{"formula": "RbAuCl₄", "sg": "P2₁/c, monoclinic", "xc": "LDA", "calculated band gap [eV]": 1.13, "experiment": "RbAuCl4 (layered ABX4 type, monoclinic, C2/c): optical gap = 2.37 eV (powder absorption spectroscopy)"}